First-principles data

AgSe₂Tl (I4̄2d) was studied in PBEsol, where its volume per atom equals 28.4 Å3/atom. When AgSe2Tl (P-31m) is measured, the volume is 28.01 Å³/atom (diffraction). Within PBE, pyrochlore Y2Ge2O7 (Fd-3m) (-1.2% uniaxial strain along [111]) is found to have a volume per atom of 11.4 Å3/atom. Experiment gives unstrained Y2Ge2O7 (P43212) a volume of 13.01 Å³/atom (295 K, diffraction). beta-NaFeO2-type magnesium silicon nitride (-1.2% strain applied along the [010] axis) was studied in PBEsol, where its volume per atom equals 10.6 Å3/atom. C₃Ge₅ (P4̄3m) (-2% strain applied along the [001] axis) was studied in PET-OMat-S (machine-learned potential), where its volume per atom equals 14.6 Å3/atom. MgZn4S5 (R3m) (+1.5% biaxial strain in the (0001) plane) was studied in PET-OMAD-S (machine-learned potential), where its volume per atom equals 20.3 Å3/atom. anatase titanium dioxide was studied in PET-OMat-S+D3(BJ) (machine-learned potential), where its volume per atom equals 11.5 Å3/atom. In experiments on TiO2 (I41/amd), the volume is 11.37 Å³/atom (298 K, diffraction). KBiZrTiO6 (Cm) was studied in MACE-MPA-0 (machine-learned potential), where its volume per atom equals 17.8 Å3/atom. C₄TaTi₅ (P3m1) was studied in PET-OMat-S (machine-learned potential), where its volume per atom equals 12.5 Å3/atom. cementite-type tricobalt carbide was studied in PET-OMat-S (machine-learned potential), where its volume per atom equals 9.1 Å3/atom. Si₃Sr₅ (I4/mcm) (+1.5% biaxial strain parallel to (001)) was studied in PBE, where its volume per atom equals 32.9 Å3/atom. Experiment gives unstrained Si3Sr5 (I4/mcm) a volume of 32.17 Å³/atom (298 K, diffraction). AlCo₂Nb (P4/mmm) was studied in PBEsol, where its volume per atom equals 12.4 Å3/atom. AsBi₂In₂Sc (P6̄m2) was studied in r2SCAN+rVV10, where its volume per atom equals 35.1 Å3/atom. La2Sc2N3F3 (Pm) was studied in SevenNet-l3i5+D3(BJ) (machine-learned potential), where its volume per atom equals 14.9 Å3/atom. Within PBEsol, moganite (silica) is found to have a volume per atom of 13.0 Å3/atom. In the lab, it shows a volume of 12.67 Å³/atom (298 K, diffraction). S₇SeSn₄ (R3m) (-1.2% strain applied along the [112̄0] axis) was studied in PET-OMat-S (machine-learned potential), where its volume per atom equals 24.5 Å3/atom. TiSi3O8 (C2) was studied in SevenNet-0 (machine-learned potential), where its volume per atom equals 18.1 Å3/atom. ThCr2Si2-type SrPd2Sb2 (I4/mmm) (-0.75% biaxial strain in the (001) plane) was studied in PBE, where its volume per atom equals 24.5 Å3/atom. Bi₂CuLiS₆ (R3) (-1.2% biaxial strain parallel to (0001)) was studied in PBEsol, where its volume per atom equals 20.8 Å3/atom. Within SevenNet-0 (machine-learned potential), CuInO (Aem2) (-2% strain applied along the [100] axis) is found to have a volume per atom of 17.2 Å3/atom. Within rev-vdW-DF2, SSe₅Sn₂Ti (P3m1) (+3% strain applied along the [112̄0] axis) is found to have a volume per atom of 24.6 Å3/atom. HfO₈Zr₃ (Pmm2) (+0.8% biaxial strain parallel to (100)) was studied in PET-OMat-S (machine-learned potential), where its volume per atom equals 11.6 Å3/atom. Within CHGNet 0.3.0 (machine-learned potential), HfZrTi2Ge4Si4 (C2) is found to have a volume per atom of 16.5 Å3/atom. Within revTPSS, In2GaAs3 (I-4m2) (+3% biaxial strain in the (001) plane) is found to have a volume per atom of 27.3 Å3/atom. Within PET-OMAD-S (machine-learned potential), Al₂HfMgO₆ (P4/mmm) (under 6 GPa) is found to have a volume per atom of 9.2 Å3/atom. spinel cobalt rhodite (-2% biaxial strain parallel to (001)) was studied in r2SCAN, where its volume per atom equals 10.8 Å3/atom. Within PBEsol, InAlPAs (P3m1) is found to have a volume per atom of 24.1 Å3/atom. Within LDA, Fe (Im-3m) is found to have a volume per atom of 10.4 Å3/atom. In the lab, Fe (Im-3m) shows a volume of 11.78 Å³/atom (298 K, diffraction). C₃Si₂Ta (P3m1) was studied in PET-OMAD-S (machine-learned potential), where its volume per atom equals 11.6 Å3/atom. Al₃AsP₂ (P3m1) (+0.5% strain applied along the [0001] axis) was studied in PBEsol, where its volume per atom equals 21.3 Å3/atom. gamma-MoC (P-6m2) (+0.5% uniaxial strain along [0001]) was studied in LDA, where its volume per atom equals 10.0 Å3/atom. CdMgO₃Zn (P3m1) was studied in PBEsol, where its volume per atom equals 13.2 Å3/atom. cesium peroxide (CsO) (Immm) was studied in PBE, where its volume per atom equals 27.6 Å3/atom. When it is measured, the volume is 26.11 Å³/atom (diffraction).